First-principles data

Q: What does PBE+U give for Co3Sn2O8 [P21/c]?
A: The volume is 12.5 Å³ per atom.

Q: What does PBE give for NiHg2Al4 [Cmcm]?
A: The volume is 18.0 Å³ per atom.

Task: estimate the EAM (force field) result for MoW$_{3}$ [R$\bar{3}$m] (biaxially strained by +1% in the (0001) plane).
Answer: volume 16.1 Å³ per atom

Q: What does rVV10 give for As$_{2}$Cl$_{2}$HfV [P2/m] (at p = 0.5 GPa)?
A: The volume is 20.5 Å³ per atom.

Q: What does PBE+D3 give for STeZn$_{2}$ [R3m] (biaxially strained by +0.8% in the (0001) plane)?
A: The volume is 24.3 Å³ per atom.

When CLi (Immm) is measured, the volume is 11.99 Å³/atom (diffraction).
Q: What does PET-OMat-S (machine-learned potential) give for CLi [I4$_{1}$/acd]?
A: The volume is 11.8 Å³ per atom.

Task: estimate the WC result for As$_{2}$Bi$_{2}$Nb$_{3}$Ta [Pmm2] (ε_[001] = +1.5%, uniaxial).
Answer: volume 20.3 Å³ per atom

Task: estimate the PBE result for PbSn [P3m1].
Answer: volume 33.8 Å³ per atom

Q: What does r2SCAN give for HfNbN2 [P-6m2]?
A: The volume is 11.1 Å³ per atom.

Task: estimate the LDA result for HgSeTeZn [R3m].
Answer: volume 27.2 Å³ per atom

Q: What does RPBE give for CoMnTi$_{2}$ [P4/mmm]?
A: The volume is 13.4 Å³ per atom.

Q: What does PBEsol give for C$_{5}$GeSi$_{4}$ [Imm2] (at p = 4 GPa)?
A: The volume is 10.5 Å³ per atom.